Simulation summary

LiAgSr₂As₂ (space group P4̄m2, tetragonal)
functional: PBEsol
volume: 23 Å³/atom

Rb₂NaRhBr₆ (space group P3̄m1, trigonal)
functional: PET-MAD-S 1.6 (machine-learned potential)
volume: 33 Å³/atom

AuCu₅Sn₂ (space group I4/mmm, tetragonal)
functional: r2SCAN
volume: 15 Å³/atom

double perovskite Ca₃WO₆
functional: HSE06
volume: 13 Å³/atom
lab value: volume 12.91 Å³/atom (diffraction)

Al₄N₂PAs (space group I4̄, tetragonal)
functional: HSE06
volume: 15 Å³/atom

Tl₂HgSiSe₄ (space group I4̄2m, tetragonal)
functional: r2SCAN
volume: 28 Å³/atom

HgIn₂Te₃Se (space group Cm, monoclinic)
functional: r2SCAN
volume: 35 Å³/atom

Cu3Sn4 (space group C2/m)
functional: r2SCAN+D3(BJ)-ATM
volume: 19 Å³/atom